Benchmark for B20 RhSi (P213)

### Plasma energy
| source | value | notes |
|---|---|---|
| r²SCAN, from the Fermi surface | 1.44 eV | calculated |
| r2SCAN | 1.44 eV | calculated |
| lab | 1.39 eV | Drude fit to the optical conductivity from reflectivity |

### Lattice constant a
| source | value | notes |
|---|---|---|
| PBE | 4.718 Å | calculated |
| r2SCAN | 4.686 Å | calculated |
| lab | 4.675 Å | FeSi type (B20), X-ray diffraction |
| lab | 4.685 Å | FeSi type |
| lab | 4.674 Å | FeSi type |
| lab | 4.686 Å | single crystal, single-crystal X-ray diffraction |

### Density
| source | value | notes |
|---|---|---|
| r2SCAN | 8.48 g/cm³ | calculated |
| PBE | 8.281 g/cm³ | calculated |
| PBEsol | 8.53 g/cm³ | calculated |
| lab | 8.5 g/cm³ | B20, X-ray density |

### Formation energy
| source | value | notes |
|---|---|---|
| r2SCAN | -0.808 eV/atom | calculated |
| the RPA on formation and cohesion (on r²SCAN's orbitals) | -0.73 eV/atom | calculated |
| PBEsol | -0.885 eV/atom | calculated |
| the RPA on formation and cohesion (on PBEsol's orbitals) | -0.76 eV/atom | calculated |
| PBE | -0.789 eV/atom | calculated |
| lab | -122.17 kJ/mol, or -0.63312 eV/atom | formation enthalpy |